{"formula": "SnCdTe2", "sg": "P3m1, no. 156", "xc": "rVV10", "lowest optical-branch frequency at the BZ center (negative for an imaginary mode) [1/cm]": 13.58}
{"formula": "LiFeSn2O6", "sg": "R3, no. 146", "xc": "r²SCAN+rVV10", "remark": "not the ground state; doubtful", "electron band mass [m0]": 4.15}
{"formula": "HfIrCu", "sg": "Cmcm", "case": "+1.6% biaxial strain in the (010) plane", "xc": "DFT-PBEsol", "average volume per atom [Å^3/atom]": 16.0}
{"formula": "HfTa2AlC4", "sg": "Pmmm, no. 47", "xc": "DFT-HSE06", "computed band gap Eg [eV]": 0.00}
{"formula": "MoPt3Al2", "sg": "P4/mmm, no. 123", "xc": "DFT-PBEsol", "remark": "without LO-TO splitting", "top zone-centre optical mode [1/cm]": 354}
{"formula": "RaMgPH", "sg": "P3m1, no. 156", "case": "biaxially strained by -0.5% in the (0001) plane", "xc": "DFT-PBEsol", "energy difference ΔE with respect to the unstrained lattice [meV/atom]": 0.412, "average in-plane normal stress (+ tensile, − compressive) [GPa]": -0.565}
{"formula": "BaPd2Sn2", "sg": "C2/m, no. 12", "xc": "DFT-PBEsol", "lowest optical-branch frequency at the BZ center (negative for an imaginary mode) [1/cm]": 53.41}
{"formula": "TiRuIrAl", "sg": "F-43m, no. 216", "xc": "DFT (LDA)", "remark": "without LO-TO splitting", "top zone-centre optical mode [1/cm]": 334}
{"formula": "LiO2Cl", "sg": "Cmcm", "xc": "rev-vdW-DF2", "remark": "doubtful: the differences between the cells may be largely numerical noise or rounding; without LO-TO splitting", "top zone-centre optical mode [1/cm]": 758}
{"formula": "NaCuC2", "sg": "P4/mmm", "xc": "r²SCAN+D4", "remark": "without LO-TO splitting", "top zone-centre optical mode [1/cm]": 2004}
{"formula": "RbBrCl2", "sg": "P6_3/mmc, no. 194", "xc": "DFT-r2SCAN", "average volume per atom [Å^3/atom]": 45.2}
{"formula": "In5Al2As7", "sg": "R3m, no. 160", "xc": "DFT-r2SCAN", "lowest optical-branch frequency at the BZ center (negative for an imaginary mode) [1/cm]": 27.73, "Tr(κL)/3 at room temperature [W/m·K]": 17.18, "κph(300 K) perpendicular to the c axis [W/m·K]": 19.13, "c-axis lattice thermal conductivity at room temperature [W/m·K]": 13.29, "mean κ_lat of the monoisotopic crystal at room temperature [W/m·K]": 17.21}
{"formula": "Mo4CoSi", "sg": "I422, no. 97", "xc": "DFT-PBEsol", "lowest optical-branch frequency at the BZ center (negative for an imaginary mode) [1/cm]": 123.0, "phonon-limited in-plane resistivity ρab at room temperature [μΩ cm]": 77.91, "ρph(300 K) along c [μΩ cm]": 92.78, "electron-phonon coupling constant λ": 0.616, "mean free path le of conduction electrons at room temperature [nm]": 1.951}
{"formula": "Bi2O2Te", "sg": "I4/mmm", "case": "+0.8% biaxial strain in the (110) plane", "xc": "LDA (VWN)", "N(E) within ~0.2 eV of EF [states/eV per atom]": 0.073}
{"formula": "V2CuAl", "sg": "P4/mmm, no. 123", "xc": "PET-OMat-S (machine-learned potential)", "formation energy from the elements [eV atom⁻¹]": -0.15}
{"formula": "Ba2TiTaO6", "sg": "P4/mmm", "xc": "MACE-MPA-0 (machine-learned potential)", "formation energy from the elements [eV atom⁻¹]": -3.15}
{"formula": "L12 zirconium trialuminide", "xc": "optB88-vdW", "formation energy from the elements [eV atom⁻¹]": -0.48, "lab value": "ZrAl3 (I4/mmm): formation enthalpy = -206 kJ/mol, or -0.535 eV per atom (at 298 K, by solution calorimetry)"}
{"formula": "Ca2In4SiGe3", "sg": "Cm", "xc": "DFT-r2SCAN", "formation energy from the elements [eV atom⁻¹]": -0.33}
{"formula": "CdPbSb2", "sg": "I-42d", "xc": "DFT-PBEsol", "formation energy from the elements [eV atom⁻¹]": 0.12}
{"formula": "BaPdCuSi", "sg": "R3m", "xc": "WC", "remark": "doubtful: it includes the strain energy of another functional's geometry", "formation energy from the elements [eV atom⁻¹]": -0.49}
{"formula": "Li2AgAsS4", "sg": "I-42m, no. 121", "case": "biaxially strained by +1.5% in the (100) plane", "xc": "DFT-PBEsol", "average volume per atom [Å^3/atom]": 20.5}
{"formula": "V2AsC", "sg": "P6_3/mmc, no. 194", "xc": "DFT-HSE06", "average volume per atom [Å^3/atom]": 11.5}
{"formula": "ordered Hf0.5Zr0.5Co2", "sg": "F-43m, no. 216", "xc": "DFT-PBEsol", "remark": "without LO-TO splitting", "top zone-centre optical mode [1/cm]": 321}
{"formula": "HfPt2Se4Te2", "sg": "P-3m1", "xc": "DFT-r2SCAN", "remark": "doubtful", "N(E) within ~0.2 eV of EF [states/eV per atom]": 0.275}